Simulation summary

Task: estimate the PBE result for Pt2Si3 (platinum silicide) in P6_3/mmc (-0.75% biaxial strain parallel to (0001)).
Answer: lattice constant a 3.912 Å, c-axis lattice parameter 12.15 Å, theoretical density 9.783 g/cc, average nearest-neighbour interatomic distance 2.468 Å, minimum first-shell distance around Pt 2.425 Å and first-shell Pt bond distance (max.) 2.740 Å
Experiment gives Pt2Si3 (P63/mmc) a = 3.841, c = 11.924 Å (film, X-ray diffraction).

Q: What does r2SCAN give for TaNbCN in P4/mmm (+1.2% biaxial strain parallel to (001))?
A: The lattice constant a is 3.174 Å, the c-axis lattice parameter is 4.430 Å, the theoretical density is 11.16 g/cc, the average nearest-neighbour interatomic distance is 2.215 Å, the minimum first-shell distance around Nb is 2.215 Å and the first-shell Nb bond distance (max.) is 2.245 Å.